First-principles data

compound & space group & case & theory & volume [Å³ per atom] & measured \\
\hline
BiInO2S & I4mm & - & vdW-DF-cx & 16.9 & - \\
tetragonal rutile VO$_2$ & - & - & GGA-PBE & 10.1 & volume = 9.77 Å³/atom (diffraction) \\
VMoS$_4$ & P$\bar{6}$m2 & biaxial ε$_∥$ = -0.5%, (0001) plane & PBE+D3(BJ) & 16.7 & - \\
ScGaN2 & P4/mmm & -2.4% uniaxial strain along [100] & r²SCAN & 10.4 & - \\
C$_2$Si$_3$O$_{10}$ & C2 & - & GGA-PBE & 15.5 & - \\
PtRb$_2$C$_2$ & P$\bar{3}$m1 & - & CHGNet 0.3.0+D3(BJ) (machine-learned potential) & 25.4 & volume = 26.08 Å³/atom (diffraction) \\
Zn$_2$MgO$_3$ & Cmc2$_1$ & Cmc21 configuration, 56% heteroatomic pairs & SevenNet-l3i5+D3(BJ) (machine-learned potential) & 12.1 & - \\
Ga$_6$N$_5$As & Cm & - & GFN1-xTB (tight binding) & 14.6 & - \\
ordered Hf$_{0.5}$Zr$_{0.5}$Si$_{0.5}$Ge$_{0.5}$ & Pm & biaxial ε$_∥$ = -1%, (001) plane & GGA-PBEsol & 17.3 & - \\
hexagonal lutetium indium bismuth arsenide LuIn$_2$Bi$_2$As & P-6m2 & - & r²SCAN+rVV10 & 36.4 & - \\
CdI2-type HfTe$_2$ & - & - & r²SCAN+D3(BJ) & 30.7 & - \\
ordered FeGe$_{0.5}$Si$_{0.5}$ & P$\bar{6}$m2 & - & GGA-PBEsol & 13.1 & - \\
Al2InGaO6 & R3 & at 6 GPa & PET-OMAD-S (machine-learned potential) & 9.6 & - \\
InGa$_6$As$_3$Sb$_4$ & R3m & - & GGA-PBE & 28.2 & - \\
ordered CsCl$_{0.5}$Br$_{0.5}$ & P4/mmm & - & DFT-LDA & 33.8 & - \\
InBSb2 & P3m1 & +1.6% biaxial strain in the (11-20) plane & MACE-MPA-0 (machine-learned potential) & 26.5 & - \\
Cu$_2$TaZr & P4mm & - & PET-OMat-S (machine-learned potential) & 16.2 & - \\
HfSi$_3$C$_4$ & P3m1 & - & r²SCAN & 11.6 & - \\
fluorite-type Al$_2$Cu & - & - & GGA-PBE & 16.2 & Al2Cu (I4/mcm): volume = 14.96 Å³/atom (diffraction) \\
ZrSe2 & P-3m1 & at 3 GPa & rev-vdW-DF2 & 23.3 & - \\
S & P3$_1$21 & biaxial ε$_∥$ = +1.6%, (11$\bar{2}$0) plane & PET-OMat-S+D3(BJ) (machine-learned potential) & 23.5 & unstrained S (Fddd): volume = 25.78 Å³/atom (diffraction) \\
InCoAu & P6$_3$/mmc & - & SevenNet-l3i5 (machine-learned potential) & 16.6 & - \\
AlBN$_2$ & P3m1 & under an applied pressure of 2 GPa & DFT-LDA & 8.0 & - \\
ordered In$_{0.6}$Ga$_{0.4}$As & R3m & biaxial ε$_∥$ = +0.8%, (11$\bar{2}$0) plane & GGA-PBEsol & 26.3 & - \\